{"formula": "tetragonal Sr3Tc2O7", "sg": "I4/mmm", "xc": "r²SCAN", "magnetization M [μB/atom]": 0.00}
{"formula": "BaPt3P", "sg": "P4/nmm", "xc": "r²SCAN", "shear modulus [GPa]": 48.6, "Young modulus [GPa]": 130, "Poisson's coefficient ν": 0.33, "density ρ [g/cm^3]": 12.8, "hydrostatic bulk modulus [GPa]": 128, "Ranganathan–Ostoja-Starzewski anisotropy index": 0.08}
{"formula": "hexagonal BaMgGa4", "sg": "P6/mmm", "xc": "r²SCAN", "width of the energy range where the principal components of Re ε differ in sign [eV]": 0.00, "avg. Im ε_inter for λ from 800 to 2500 nm": 28}
{"formula": "Zr6Zn5Al", "sg": "Immm", "xc": "r²SCAN", "per-atom electron population of the occupied Zr(4d) states": 3.5, "occupied Zr 4d band centre relative to EF [eV]": -1.98, "per-atom electron population of the occupied Zn(3d) states": 9.9, "occupied Zn 3d band centre relative to EF [eV]": -7.52, "per-atom electron population of the occupied Al(3p) states": 2.7, "occupied Al 3p band centre relative to EF [eV]": -2.61}
{"formula": "monoclinic PuNbO4", "sg": "C2/c", "xc": "r²SCAN+U", "enthalpy of formation [eV atom⁻¹]": -3.37}
{"formula": "hexagonal TlVCl3", "sg": "P6_3/mmc", "xc": "r²SCAN+U+rVV10", "atomic volume [Å³ per atom]": 24.4}
{"formula": "triclinic CaCm(PO4)2", "sg": "P-1", "xc": "r²SCAN", "Cm 6d orbital occupancy per atom": 1.2, "centre of gravity of the filled curium 6d states with respect to the Fermi energy [eV]": -3.65, "Cm 5f orbital occupancy per atom": 6.9, "centre of gravity of the filled curium 5f states with respect to the Fermi energy [eV]": -1.26, "per-atom electron population of the occupied P(3p) states": 1.0, "occupied P 3p band centre relative to EF [eV]": -4.99}
{"formula": "orthorhombic Sr2ScAs2", "sg": "Ibam", "xc": "r²SCAN+rVV10", "largest sphere-integrated spin magnetisation [Bohr magnetons]": 0.47}
{"formula": "PbCd3Cl8", "sg": "R-3m", "xc": "HSE06", "computed min. direct gap [eV]": 4.83, "computed energy gap including spin-orbit interaction [eV]": 4.00, "computed direct band gap with SOC [eV]": 4.70}
{"formula": "MgCoNiSn", "sg": "F-43m", "xc": "r²SCAN", "elastic constant C11 [GPa]": 179, "elastic constant C12 [GPa]": 88.4, "elastic constant C44 [GPa]": 96.7}
{"formula": "La2CoCrO6", "sg": "R-3", "xc": "r²SCAN+U shifted to the HSE06 gap", "static index of refraction (electronic only)": 2.29, "ion-clamped dielectric constant": 5.23, "index of refraction at 589 nm": 2.38, "Δn(λ → ∞)": 0.043, "Δn at 589 nm": 0.048, "Abbe no.": 17}
{"formula": "orthorhombic CeRhH", "sg": "Cmc2_1", "xc": "r²SCAN", "magnetization M [μB/atom]": 0.26}
{"formula": "Sr2LaOsO6", "sg": "P21/c", "xc": "r²SCAN", "electron DOS mass mde [m0]": 2.1, "effective conduction band density of states (300 K) [cm^-3]": 7.6e+19, "CB1–CB2 separation within the CBM spin channel [eV]": 0.32, "effective hole mass [m0]": 3.4, "hole DOS mass mdh [m0]": 4.6, "effective density of states for holes at T = 300 K [cm^-3]": 2.4e+20}
{"formula": "cubic Co2FeSi", "sg": "Fm-3m", "xc": "r²SCAN", "average QTAIM charge of Co [e]": -0.27, "average QTAIM charge of Fe [e]": 0.48, "average QTAIM charge of Si [e]": 0.06}
{"formula": "tetragonal LiPt4CdP", "sg": "P4/mmm", "xc": "HSE06", "computed electronic band gap [eV]": 0.00}
{"formula": "tetragonal CoGaSn", "sg": "I4/mmm", "xc": "r²SCAN", "per-atom electron population of the occupied Sn(5s) states": 1.4, "occupied Sn 5s band centre relative to EF [eV]": -7.35, "per-atom electron population of the occupied Sn(5p) states": 2.5, "occupied Sn 5p band centre relative to EF [eV]": -3.78}
{"formula": "tetragonal Ba2Au7Ga", "sg": "P-4m2", "xc": "r²SCAN", "interband imaginary permittivity ε″ at 0.5 eV": 56, "interband imaginary permittivity ε″ at 0.75 eV": 24, "interband imaginary permittivity ε″ at 1 eV": 34, "interband imaginary permittivity ε″ at 1.25 eV": 27, "interband imaginary permittivity ε″ at 1.5 eV": 23, "interband imaginary permittivity ε″ at 2 eV": 17}
{"formula": "trigonal LaYGa2Al2", "sg": "P-3m1", "xc": "r²SCAN", "principal EFG component Vzz at the Ga site [×10²¹ V/m²]": 2.14, "asymmetry parameter of the electric field gradient at Ga": 0.00, "Ga quadrupolar coupling constant CQ (absolute value) [MHz]": 8.85, "highest Ga NQR frequency [MHz]": 4.43, "principal EFG component Vzz at the Al site [×10²¹ V/m²]": 0.42, "asymmetry parameter of the electric field gradient at Al": 0.00}
{"formula": "K2Au3", "sg": "Immm", "xc": "r²SCAN", "mean K Bader volume [Å^3]": 21.2, "mean Au Bader volume [Å^3]": 30.9}
{"formula": "hexagonal MoCrGaC", "sg": "P-6m2", "xc": "r²SCAN", "λ at the reflectance dip [nm]": 520, "dip reflectance [%]": 45}
{"formula": "tetragonal Cu2InAlSe4", "sg": "I-42m", "xc": "r²SCAN", "first-order pressure coefficient of the electronic gap [meV/GPa]": 54.0, "computed ∂Eg/∂(ln V) [eV]": -3.62, "computed direct band gap deformation potential ∂Eg,dir/∂ln V [eV]": -3.62, "hydrostatic bulk modulus [GPa]": 67.0}
{"formula": "hexagonal LaRh6Sn4", "sg": "P-6m2", "xc": "r²SCAN", "per-atom electron population of the occupied La(5d) states": 2.1, "occupied La 5d band centre relative to EF [eV]": -2.60, "per-atom electron population of the occupied La(4f) states": 0.2, "occupied La 4f band centre relative to EF [eV]": -1.66, "per-atom electron population of the occupied Rh(4d) states": 8.5, "occupied Rh 4d band centre relative to EF [eV]": -2.23}
{"formula": "orthorhombic LiAlB14", "sg": "Imma", "xc": "r²SCAN", "per-atom electron population of the occupied Al(3p) states": 1.3, "Al 3p-band center vs. VBM (occupied states) [eV]": -8.14, "per-atom electron population of the occupied B(2p) states": 2.5, "B 2p-band center vs. VBM (occupied states) [eV]": -4.79}
{"formula": "orthorhombic Au5Zn3", "sg": "Cmmm", "xc": "r²SCAN", "unscreened Drude ħω_p [eV]": 7.71, "minimum principal-axis bare plasma energy ħω_p,min [eV]": 7.21, "plasmonic quality factor −ε1/ε2 at 633 nm": 1.4, "solar-weighted absorptance of an optically thick sample [%]": 21, "luminous transmittance of a 10 nm thick film [%]": 33, "width of the energy range where the principal components of Re ε differ in sign [eV]": 0.00}
{"formula": "tetragonal La2MgIn8", "sg": "P4/mmm", "xc": "r²SCAN", "reflectance (λ = 450 nm) [%]": 67, "reflectance (λ = 550 nm) [%]": 74, "reflectance (λ = 633 nm) [%]": 74, "reflectance (λ = 650 nm) [%]": 74}
{"formula": "monoclinic Li2NbO3", "sg": "C2/m", "xc": "r²SCAN", "enthalpy of formation [eV atom⁻¹]": -2.54}
{"formula": "monoclinic Rb2CrNpS4", "sg": "P2/m", "xc": "r²SCAN+rVV10", "computed electronic band gap [eV]": 0.00}
{"formula": "tetragonal Ti2Pd3Zn", "sg": "P4mm", "xc": "r²SCAN", "Ti–Pd nearest-neighbor distance [Å]": 2.61, "Pd–Zn nearest-neighbor distance [Å]": 2.65}
{"formula": "HfPdPtZn", "sg": "I-4m2", "xc": "r²SCAN", "elastic constant C11 [GPa]": 209, "elastic constant C12 [GPa]": 166, "elastic constant C13 [GPa]": 161, "elastic constant C33 [GPa]": 274, "elastic constant C44 [GPa]": 79.6, "elastic constant C66 [GPa]": 103}
{"formula": "monoclinic lithium cuprate", "sg": "C2/m", "measured": "Li2CuO2 (Immm): volume 9.80 Å³/atom (diffraction)", "xc": "r²SCAN", "atomic volume [Å³ per atom]": 9.1}
{"formula": "tetragonal CaSnO2S", "sg": "P4mm", "xc": "r²SCAN", "enthalpy of formation [eV atom⁻¹]": -2.08}
{"formula": "YGa2Ge2", "sg": "P-3m1", "xc": "r²SCAN", "Drude plasma frequency [eV]": 4.83, "rms Fermi velocity ⟨v_F²⟩^(1/2) [×10⁵ m/s]": 8.67, "ρ·λ [×10⁻¹⁶ Ω m²]": 19.5, "smallest intraband plasma frequency [eV]": 3.02, "maximum Drude plasma frequency [eV]": 5.51, "product of bulk resistivity and mean free path (ρ0λ) along the optimal axis [×10⁻¹⁶ Ω m²]": 15.4}